formula, symmetry, case, theory, remark, result, experiment
MgSiNSb, P3m1, +2% uniaxial strain along [0001], GGA-PBEsol, -, lowest zone-center optical phonon frequency (negative if imaginary) 115.0 1/cm, -
IrPtGe2, Pmn21, -1.6% biaxial strain in the (001) plane, PET-OMat-S (machine-learned potential), -, strain energy 7.125 meV atom⁻¹; mean in-plane stress σ∥ (positive = tensile) -4.450 GPa, -
monoclinic AlGa₃O₆, #8, -0.5% (010) biaxial strain, revPBE, doubtful, harmonic average of the effective mass of holes over crystal directions 3.215 mₑ, -
hexagonal As₂BNi₆, #189, -, DFT-LDA, -, E_form -0.33 eV per atom, -
Pb2SnSSe2, Immm, -0.75% uniaxial strain along [100], GGA-PBEsol, -, a 4.191 Å; b lattice parameter 6.004 Å; lattice parameter c 12.77 Å; mass density 7.477 g/cm^3; avg. NN distance rNN 2.949 Å; minimum first-shell distance around Se 2.961 Å, -
Mn2Fe2PdNi3, P4mm, -0.75% uniaxial strain along [001], GGA-PBEsol, -, volume 11.9 Å^3/atom, -
hexagonal AlAs₃La₂, #187, P = 0.5 GPa, GGA-PBEsol, -, a 4.069 Å; lattice parameter c 10.55 Å; mass density 5.813 g/cm^3; avg. NN distance rNN 2.896 Å; minimum first-shell distance around La 3.003 Å; distance from lanthanum to the furthest atom in its first coordination sphere 3.354 Å, -
tetragonal CdSSeSn, #123, -, GGA-PBE, -, elastic stiffness coefficient c13 27.75 GPa; elastic stiffness coefficient c33 122.1 GPa; elastic stiffness coefficient c44 20.59 GPa; νH 0.297; vL (polycrystal) 3.971 km/s; polycrystalline shear wave velocity 2.134 km/s, -
rhombohedral N₆NbTa₅, #146, P = 9 GPa, MACE-MPA-0 (machine-learned potential), doubtful: it relaxed to a cell whose proportions differ from the given one's by over 8%, volume 12.2 Å^3/atom, -
Si5C3Ge2, P3m1, -, SCAN, -, density of electronic states g(E) within roughly 0.2 eV on either side of the Fermi level 0.203 states/eV per atom, -
tetragonal GeO₂, #141, -, GGA-PBE, -, lowest zone-center optical phonon frequency (negative if imaginary) 180.4 1/cm; mean electronic dielectric constant ε∞ 4.151; polarization-averaged long-wavelength refractive index 2.037; Δn (ne − no) 0.010, "GeO2 (P42/mnm): electronic permittivity = 4.1 (in the basal plane); GeO2 (hexagonal, P3121): size of the birefringence = 0.04; GeO2 (quartz, P3121): refractive index = 1.735"
hcp Sc, -, "(101̄0)-plane biaxial strain: +2.25%, cell clamped out of plane", r²SCAN, without LO-TO splitting, maximum zone-center phonon frequency (no LO-TO splitting) 216 1/cm, unstrained Sc (P63/mmc): highest zone-centre phonon = 230.5 cm⁻¹ (inelastic neutron scattering)
trigonal MoNbTa, #156, in the TaWMo lattice, GGA-PBE, -, avg. NN distance rNN 2.764 Å; mean Nb-site bond distance (CN = 8) 2.786 Å, -
rhombohedral InSbTe₃, #160, "+2% uniaxial deformation along [112̄0], cell otherwise fixed", PBE+D3(BJ), -, avg. NN distance rNN 2.978 Å; minimum first-shell distance around In 2.913 Å; distance from indium to the furthest atom in its first coordination sphere 3.153 Å, -
trigonal Mg₄SSeTe₂, #156, -, MACE-MPA-0 (machine-learned potential), -, lowest zone-center optical phonon frequency (negative if imaginary) 31.99 1/cm, -
InAuSb2, R3m, -, r²SCAN, -, calculated energy gap 0.00 eV, -
rhombohedral Hf₂N₅Ti₂V, #166, "ε_[112̄0] = -4.5%, uniaxial", PET-OMAD-S (machine-learned potential), -, strain energy 22.26 meV atom⁻¹; axial stress under uniaxial loading (tensile positive) -16.17 GPa, -
monoclinic Cu₄Ni₃, #12, -, GGA-PBE, -, magnetic moment per atom 0.04 μ_B/atom, -
orthorhombic F₂Pb, -, +1.2% (001) biaxial strain, GGA-PBEsol, -, εs 41.4, "unstrained F2Pb (fluorite, Fm-3m): static permittivity = 29 (single crystal, 298 K)"
rhombohedral Br₄MgSr, #166, -, DFT-LDA, -, harmonic average of the effective mass of holes over crystal directions 1.172 mₑ, -
CoCl2, -, "sheet, +2% uniaxial strain along a shortest lattice vector", GGA-PBE, -, VBM depth below vacuum 6.29 eV, -
ScAlO3, R3c, at 6 GPa, B3LYP, -, calculated lowest direct bandgap 7.089 eV, -
AuScO2, P63/mmc, -1.5% biaxial strain in the (0001) plane, GGA-PBEsol, -, electron effective mass 0.60 mₑ, -
rhombohedral AuFInN, #160, -, PBE+D3(BJ), -, volume 15.4 Å^3/atom, -
hexagonal CuPb₃Zr₅, #193, -1% (101̄0) biaxial strain, PET-MAD-S 1.6 (machine-learned potential), -, volume 21.6 Å^3/atom, -
orthorhombic C₂TaZr, #25, +1% (010) biaxial strain, GGA-PBE, -, a 2.924 Å; b lattice parameter 3.134 Å; lattice parameter c 5.571 Å; mass density 9.635 g/cm^3; avg. NN distance rNN 2.293 Å; minimum first-shell distance around Ta 2.249 Å, -
monoclinic As₂Ta, #12, -, GGA-PBE, -, volume 18.3 Å^3/atom, -
monoclinic Hg₅S₄Se, #8, -, PET-OMat-S (machine-learned potential), -, arithmetic mean of the Voigt and Reuss shear moduli 16.44 GPa; aggregate Young's modulus Y (VRH) 44.20 GPa; νH 0.344; vL (polycrystal) 3.091 km/s; polycrystalline shear wave velocity 1.506 km/s; θD from elastic constants 166.4 K, -
tetragonal O₂Sc₂Te, #139, "ε_[001] = -1%, uniaxial", GGA-PBE, doubtful: the gap is so narrow that the bands may be crossed or inverted, calculated lowest direct bandgap 1.731 eV, -
rhombohedral C₂N₃Zr₅, #166, -, r²SCAN, -, E_form -1.67 eV per atom, -
monoclinic HfO₄Ti, #7, in the HfZrO₄ lattice, GGA-PBEsol, doubtful, electron effective mass 3.62 mₑ, -
rhombohedral AsSb₃, #166, -, PET-OMAD-S (machine-learned potential), -, lowest zone-center optical phonon frequency (negative if imaginary) 51.38 1/cm, -